Simulation summary

With r2SCAN+rVV10, we obtain for K2Zr3O7 [P21/m] a ΔHf of -3.26 eV/atom. With r²SCAN, we obtain for Sr2Pd3Pt [R-3m] a ΔHf of -0.74 eV/atom. Calculations on TlInCl2 [Amm2] with r2SCAN+rVV10 yield a ΔHf of -1.10 eV/atom. With LDA, we obtain for Ti2B2C [R-3m] a ΔHf of -1.06 eV/atom. Measurements on Hg2SO4 (P2/c) find a formation enthalpy of -740 kJ/mol (298.15 K, CODATA evaluation of measurements). With r2SCAN+D4, we obtain for Hg2SO4 [C2/c] a ΔHf of -1.05 eV/atom. With r²SCAN, we obtain for Th4In3 [I-43d] a ΔHf of -0.22 eV/atom. Calculations on AgS [P-6m2] with r²SCAN yield a ΔHf of -0.06 eV/atom. With r²SCAN, we obtain for Sr3ClF5 [Amm2] a ΔHf of -3.94 eV/atom. With PBE, we obtain for Li2YBiS4 [R-3m] a ΔHf of -1.31 eV/atom. Calculations on RbNaTiTe3 [Cmcm] with r2SCAN+rVV10 yield a ΔHf of -0.98 eV/atom. Calculations on defect chalcopyrite CdAl2S4 [I-4] with r2SCAN+rVV10 yield a ΔHf of -1.15 eV/atom. Calculations on Pb2SeBr2 [Pnma] with r2SCAN+rVV10 yield a ΔHf of -0.90 eV/atom. With r2SCAN+rVV10, we obtain for CsHgScS3 [Cmcm] a ΔHf of -1.40 eV/atom. With r2SCAN+rVV10, we obtain for Cs2AgGaCl6 [Fm-3m] a ΔHf of -1.70 eV/atom. Calculations on La2Os2I [P-6m2] with r2SCAN+rVV10 yield a ΔHf of -0.66 eV/atom. Calculations on Na3SrAu [Pmmn] with r2SCAN+rVV10 yield a ΔHf of -0.30 eV/atom. With r²SCAN, we obtain for Rb5TaCu2P4 [P21/c] a ΔHf of -0.50 eV/atom. With r²SCAN, we obtain for LiCaAlF6 [P-31c] a ΔHf of -3.87 eV/atom. Calculations on BeGa2O4 [P-3m1] with r²SCAN yield a ΔHf of -2.26 eV/atom. Calculations on SrNiAsH2 [P-6m2] with r²SCAN yield a ΔHf of -0.58 eV/atom. With r²SCAN, we obtain for Ba2NF [I41/amd] a ΔHf of -1.93 eV/atom. Calculations on LiSi8 [P-6m2] with r²SCAN yield a ΔHf of 0.07 eV/atom. Calculations on MgPdPt [Cmmm] with r²SCAN yield a ΔHf of -0.65 eV/atom. As measured, CsBr (Pm-3m) has a formation enthalpy of -395 kJ/mol (298 K). Calculations on B2 CsBr with r2SCAN+rVV10 yield a ΔHf of -2.06 eV/atom. With r2SCAN+rVV10, we obtain for Na4HgAs2 [R-3m] a ΔHf of -0.49 eV/atom. Calculations on double perovskite Cs2AgInF6 [Fm-3m] with r²SCAN yield a ΔHf of -2.64 eV/atom. Calculations on Sr2ZnWN4 [P21/m] with r²SCAN yield a ΔHf of -0.98 eV/atom. In experiments on Li2Te (Fm-3m), the formation enthalpy is -85 kcal/mol (298 K). Calculations on antifluorite Li2Te [Fm-3m] with HSE06 yield a ΔHf of -1.17 eV/atom. Calculations on LuZrReZn [P4mm] with r2SCAN+rVV10 yield a ΔHf of -0.24 eV/atom. Experimentally, BaTiO3 (P4mm) has a formation enthalpy of -1660 kJ/mol (298 K, Barin's thermochemical tables). Calculations on BaTiO3 [Cmc21] with r2SCAN+rVV10 yield a ΔHf of -3.48 eV/atom. Calculations on CsGaF4 [P4/mmm] with r²SCAN yield a ΔHf of -3.02 eV/atom. With r2SCAN+rVV10, we obtain for Sn2SiSF6 [P1] a ΔHf of -2.48 eV/atom.